(11-20) NaHS surface (space group R3m, no. 160), 15.5 Å slab by r2SCAN meta-GGA → calculated band gap 3.85 eV
(010) HfY5N6 surface (space group C2/m, no. 12), 15.2 Å slab by HSE06 hybrid DFT → calculated band gap 0.00 eV
TiMo2Se3Te3 (space group Cm, no. 8) by HSE06 hybrid DFT → calculated band gap 0.00 eV
MnPt3Cu (space group Cmcm) by GGA-PBEsol (remark: not the ground state) → calculated band gap 0.00 eV
(110) RhIrGe4 surface (space group I41/amd, no. 141), 8.3 Å slab by GGA-PBEsol → calculated band gap 0.00 eV
Au7Pd5, (100)-oriented film, ~13 Å thick ({10-12} of the parent hexagonal lattice), outermost Au replaced by Cd by HISS → calculated band gap 0.00 eV
ordered Ga0.6Al0.4P0.6Sb0.4 (space group Imm2, no. 44) by MS2 → calculated band gap 0.96 eV
Y3Ni2Zn (space group P4/mmm), (101) surface, 9.7 Å film by HISS → calculated band gap 0.00 eV
Cu6Au5Mn (space group Immm, no. 71) by PBEsol+DMFT → calculated band gap 0.00 eV
(100) MnYSiN surface (space group P4/nmm, no. 129), 7.2 Å slab by r2SCAN meta-GGA → calculated band gap 0.00 eV
(001) α-VNaO3 surface, 11.1 Å slab by HISS → calculated band gap 5.49 eV; vs measured: bulk VNaO3 (C2/c): band gap 3.1 eV (powder, 295 K, diffuse reflectance)
MgLa2Co2 (space group P4/mbm) by rVV10 → calculated band gap 0.00 eV
Fr4OCl2, (100)-oriented film, ≈14-Å-thick layer with the outermost Fr substituted by Cs, indices in the ordered crystal's lattice basis by HISS+SOC → calculated band gap 1.86 eV
(100) Cu3TiHf surface (space group P4/nmm, no. 129), 9.5 Å slab by r2SCAN meta-GGA → calculated band gap 0.00 eV
(010) ordered Mg0.5Zn1.5Rh surface (space group P21/m, no. 11), 8.1 Å slab by GGA-PBEsol → calculated band gap 0.00 eV
(001) orthorhombic perovskite ZnGeO3 surface, 5.0 Å slab by HSE06 hybrid DFT → calculated band gap 3.26 eV